DFT results

| Formula | Space group | Case | Functional | Result | lab value |
|---|---|---|---|---|---|
| HfTiO4 | P-4m2 | - | PBE0 | computed smallest valence-to-conduction band gap at the same k-point 4.701 eV | - |
| β-InSe | P63/mmc | +2% biaxial strain in the (0001) plane | r²SCAN+D3(BJ) | computed smallest valence-to-conduction band gap at the same k-point 0.486 eV | unstrained InSe (P63/mmc): band gap 1.34 eV (12 K, photoluminescence) |
| C17H15NO4 | P1 | - | r²SCAN0 | computed smallest valence-to-conduction band gap at the same k-point 4.417 eV | - |
| C3Se8 | P-1 | - | HSE06+D3 | computed smallest valence-to-conduction band gap at the same k-point 2.158 eV | - |
| AsSeF | P2_1 | - | HISS | computed smallest valence-to-conduction band gap at the same k-point 2.630 eV; hole effective mass m_h* harmonically averaged over directions 0.771 m_0 | - |
| CsCuSe | P6_3/mmc | at the lattice parameters of TlCuSe | r²SCANh | computed smallest valence-to-conduction band gap at the same k-point 2.129 eV | - |
| Ga2Al5As4Bi3 | R3m | - | HSE12s+SOC | computed smallest valence-to-conduction band gap at the same k-point 0.228 eV | - |
| Mg2HgZnSe3S | Cm | at a pressure of 3 GPa | PBE0-1/3 | computed smallest valence-to-conduction band gap at the same k-point 3.580 eV | - |
| Y2SiWO8 | I-4 | - | DFT-HSE06 | computed smallest valence-to-conduction band gap at the same k-point 4.595 eV | - |
| Bi2O2Se | I4/mmm | -1.6% uniaxial strain along [100] | DFT-r2SCAN | computed smallest valence-to-conduction band gap at the same k-point 1.714 eV | - |
| zinc-blende magnesium selenide | F-43m | ε_biax = +1.5% in the (001) plane | DFT-PBEsol | computed smallest valence-to-conduction band gap at the same k-point 2.432 eV | unstrained MgSe (zincblende, F-43m): band gap 4.0 eV |
| SnSi2O6 | C2 | - | GW (G0W0@PBE) | computed smallest valence-to-conduction band gap at the same k-point 6.344 eV | - |